LaCoPtSi₂ in No. 129, constrained to the LaIrPtSi₂ lattice | PBEsol+DMFT | largest lasting moment of a d shell in the paramagnet 0.370 μB | largest instantaneous moment of a d shell 1.436 μB | mass enhancement of the quasiparticles 1.472
Al₇PN₂Sb₄ in No. 160 | r2SCAN | density 3.921 g/cm³ | mean distance to the nearest neighbour 2.302 Å | lattice constant a 3.958 Å | lattice constant c 68.83 Å | mean distance from the N site to its 4 nearest neighbours 2.209 Å
Ga₂AlNAs₂ in No. 164 | OFR2 | formation energy 0.07 eV/atom
CaC₂ in No. 2, initial space group P1̄, form 2 | PBEsol | volume 15.8 Å³/atom; vs measured: CaC2 (Pn-3m): volume = 15.68 Å³/atom (diffraction)
Ca₆Fe₂O in No. 225 | r2SCAN (remark: doubtful: the run may have ended in a false, metastable or unconverged electronic or spin state) | density 2.531 g/cm³ | mean distance to the nearest neighbour 2.617 Å | lattice constant a 9.886 Å | mean distance from the Fe site to its 12 nearest neighbours 3.497 Å
CaTiNb₂O₈ in No. 119 | PBEsol | calculated band gap 1.85 eV
CoCu₃ in No. 129 | SevenNet-0 (machine-learned potential) (remark: without LO-TO splitting) | highest zone-center phonon frequency 226 cm-1
SnZr₃S₄Se₄ in No. 156 | GFN1-xTB (tight binding) (remark: doubtful: it relaxed to a cell whose proportions differ from the given one's by over 8%) | elastic constant C33 56.54 GPa | elastic constant C44 6.37 GPa | Poisson's ratio (Hill average) 0.349
CuNiSn in P-62m | r2SCAN+rVV10 | density of states within about 0.2 eV of the Fermi level 0.428 states/eV per atom
ordered Al₀.₅In₀.₅S in No. 160 | HSE06 | calculated band gap 0.40 eV
CaCo3CuB in P6/mmm, -0.75% biaxial strain in the (0001) plane | r2SCAN | density of states within about 0.4 eV of the Fermi level 0.742 states/eV per atom | spin polarisation near the Fermi level -59.27 % | largest spin moment on one atom 1.075 μB
AgGa₂PSe₂ in No. 119, (001) plane strained biaxially by -0.5% | MN15-L | calculated band gap 1.15 eV
ordered SnS₁.₂₅Te₀.₇₅ in No. 156, -2% [11̄00] uniaxial strain | PBEsol+D3(BJ) | density of states within about 0.4 eV of the Fermi level 0.293 states/eV per atom
Rh4CuAl5 in P4/mmm, -2.4% biaxial strain in the (001) plane | PBEsol | volume 12.8 Å³/atom
normal spinel Mg2SnO4 in Fd-3m | LAK | calculated band gap 2.88 eV
Li2GeO3 in Cmc21 | PBEsol | static dielectric constant 6.8; vs measured: static permittivity = 6.36 (powder, Hakki-Coleman microwave resonator)